GeSi₇ in I4̄2m, -1% biaxial strain parallel to (001) by Tersoff (force field) -> E(ε) − E(0) 1.822 meV per atom, avg. in-plane stress (+ = tension) -1.447 GPa
Ni₆PtCo₃Fe₂ in Pm, -1% biaxial strain parallel to (010) by DFT-PBEsol -> magnetic moment 1.2 μB per atom
NbZrSiGe in Pmm2, at a pressure of 3 GPa by DFT (LDA) -> lattice parameter a 3.710 angstrom, lattice constant b 7.448 angstrom, c lattice constant 4.770 angstrom, crystal density 7.177 g/cm³, average nearest-neighbor distance 2.624 angstrom, minimum first-shell coordination distance d_min of Ge 2.612 angstrom
GeSi₂N₄ in P2₁/m, +1% biaxial strain parallel to (100) by DFT-PBE -> cell volume per atom 11 Å3/atom
Zn3SSeTe in P3m1 by Stillinger-Weber (force field) -> cell volume per atom 24 Å3/atom
beta-copper monochloride, +1.5% biaxial strain parallel to (0001) by DFT (LDA) (remark: without LO-TO splitting) -> highest optical phonon frequency at Γ 282 cm⁻¹ [measured: unstrained CuCl (F-43m): highest zone-centre phonon 166 cm⁻¹ (4.2 K, inelastic neutron scattering)]
Co5Ni3Al18 in Cm by DFT-PBE -> magnetic moment 0.0 μB per atom
AlInSc₃N₅ in Cm by WC (remark: doubtful: it includes the strain energy of another functional's geometry) -> E_form -1.4 eV atom⁻¹
MoSSe in P3̄m1, ordered P3̄m1 structure with 25% unlike-atom pairs by DFT-PBEsol (remark: doubtful: it includes the strain energy of another functional's geometry) -> energy measured from that of the P6̄m2 ordering with an unlike-pair fraction of 30% -4.068 meV per atom
Cr₂FeMn₃O₈ in R3̄m by DFT-r2SCAN -> calculated lowest unoccupied minus highest occupied band energy on the Brillouin-zone sampling grid (can exceed the band gap, 0 if smaller than 0.1 eV) 0.00 eV
GeSiO₄ in Fmmm, at a pressure of 6 GPa by HSE06@PBE -> calculated electronic band gap 6.0 eV
Er3Ni6Al2 in Im-3m by DFT-PBE -> lattice parameter a 8.849 angstrom [measured: a = 8.88 Å (Ce3Ni6Si2 type)]
V₃ZrN₄ in Cmmm by DFT-PBEsol (remark: not the ground state) -> calculated electronic band gap 0.0 eV
Ag2CuSn in P-6m2, at 4 GPa by DFT (LDA) -> DOS within ~0.2 eV of EF 0.321 states/eV per atom
ZnPbTe₂, nanosheet, under an in-plane biaxial strain of +1% by DFT-PBE -> average nearest-neighbor distance 2.822 angstrom, separation of the outermost nuclei along the surface normal 5.203 angstrom, minimum first-shell coordination distance d_min of Te 2.623 angstrom, distance from tellurium to the furthest atom in its first coordination sphere 3.028 angstrom
Ru₂CrLi in Fm3̄m by DFT-PBE -> crystal density 8.772 g/cm³, average nearest-neighbor distance 2.523 angstrom, lattice parameter a 5.825 angstrom, average Cr-site bond length (8 nearest neighbors) 2.523 angstrom
MoSO₆ in Pmn2₁, at a pressure of 1.5 GPa by rev-vdW-DF2 -> lattice parameter a 3.072 angstrom, lattice constant b 16.33 angstrom, crystal density 3.595 g/cm³, average nearest-neighbor distance 1.637 angstrom, minimum first-shell coordination distance d_min of Mo 1.695 angstrom, distance from molybdenum to the furthest atom in its first coordination sphere 1.862 angstrom
zincblende gallium(III) antimonide in F4̄3m, +1.6% strain along [001], no Poisson relaxation by PBE+D3 -> lowest q = 0 optical phonon frequency ν_opt (minus sign if imaginary) 209.0 cm⁻¹
Na (elemental sodium) in P6₃/mmc by DFT-PBE -> cell volume per atom 37 Å3/atom [measured: volume 37.81 Å³/atom (5 K, diffraction)]
HgCdSeTe in P3m1 by DFT-r2SCAN -> cell volume per atom 32 Å3/atom
GaIn₄P₂As₃ in Imm2 by r²SCAN+rVV10 -> calculated electronic band gap 0.5 eV
Sn₂Sr₂Se₃Te₃ in Cm, in the Ca₂Sn₂Se₃Te₃ lattice by DFT-PBEsol -> calculated electronic band gap 0.0 eV
MgSnN₂ (magnesium tin nitride) in R3̄m by GW (G0W0 from PBE) -> calculated electronic band gap 2.9 eV [measured: MgSnN2 (alloy, Fm-3m): band gap 2.3 eV]
Ge₄As₂BrI in Cm by PET-MAD-S 1.6 (machine-learned potential) (remark: without LO-TO splitting) -> highest optical phonon frequency at Γ 188 cm⁻¹
Y2In3BN6 in Pmm2, at 4 GPa by DFT-PBEsol -> cell volume per atom 12 Å3/atom
HInO₂ in Pmn2₁ by DFT (LDA) -> lattice parameter a 3.261 angstrom, lattice constant b 4.497 angstrom, c lattice constant 5.239 angstrom, crystal density 6.389 g/cm³, average nearest-neighbor distance 1.433 angstrom, minimum In–neighbor distance d_min 2.152 angstrom [measured: a = 3.27, b = 4.56, c = 5.26 Å (diffraction, on the paper's own axes), density 6.25 g/cm³ (X-ray density)]
AlTlCaN₂ in Cm by DFT-PBEsol -> average Al-site bond length (3 nearest neighbors) 1.989 angstrom
InGaSbBi in R3m, -1.5% biaxial strain parallel to (101̄0) by DFT-PBEsol -> cell volume per atom 33 Å3/atom
Sn₂PbBaO₆ in Amm2 by GW (G0W0 from PBE) -> calculated Eg^dir 3.090 eV
ZnCdTe₂ in P3m1, -0.8% biaxial strain parallel to (0001) by DFT-PBE -> conduction-band effective mass 0.06 m0
SnPbCTe in R3m by revTPSS (remark: doubtful: it includes the strain energy of another functional's geometry) -> E_form 0.7 eV atom⁻¹
ZnGeO₃ (zinc metagermanate) in R3m by DFT-PBEsol -> DOS within ~0.2 eV of EF 0.136 states/eV per atom